{"compound": "Tc3RuO", "space_group": "P-3m1", "system": "(0001) surface", "method": "r2SCAN", "work function [eV]": 7.2}
{"compound": "Nb11RuSi24", "space_group": "C222, #21", "method": "PBEsol", "magnetic moment [μB/atom]": 0.0}
{"compound": "AsGaO3", "space_group": "R-3, #148", "method": "r²SCAN+rVV10", "volume [Å³/atom]": 13}
{"compound": "wurtzite-derived N4WZn3", "measured": "band gap = 4.0 eV (powder, diffuse reflectance)", "method": "G0W0 with spin-orbit coupling", "theoretical band gap [eV]": 3.8}
{"compound": "BeIr10Zn9", "space_group": "Cm, #8", "method": "r2SCAN", "density [g/cm³]": 15.32, "energy above competing phases [meV/atom]": 29, "cohesive energy [eV/atom]": 4.64, "states at Fermi level [per eV per atom]": 0.25}
{"compound": "Cu2MoNi4Tl", "space_group": "I-4m2, #119", "method": "r2SCAN", "formation energy [eV/atom]": 0.1}
{"compound": "B6O12SZn4", "space_group": "I-43m, #217", "method": "r2SCAN", "density [g/cm³]": 4.13, "energy above competing phases [meV/atom]": -28, "cohesive energy [eV/atom]": 5.74}
{"compound": "Be2Y", "space_group": "P6/mmm, #191", "system": "face: (0 0 1)", "method": "r²SCAN+rVV10, with faces that a learned potential relaxed and DFT didn't", "formation energy of a 5 nm particle, from slabs that a learned potential relaxed and DFT didn't [eV per atom]": 0.225}
{"compound": "AsDy15O24", "space_group": "P1, #1", "method": "r2SCAN", "formation energy [eV/atom]": -3.7}
{"compound": "BrC9ClMg10N18", "space_group": "P2/m, #10", "method": "r²SCAN+rVV10", "formation energy [eV/atom]": -0.9}
{"compound": "Cd2HfMg3Pd4", "space_group": "C2/m, #12", "method": "PBEsol", "magnetic moment [μB/atom]": 0.0}
{"compound": "Zr2Ni12P7", "space_group": "P-6", "method": "r2SCAN", "bulk modulus [GPa]": 207}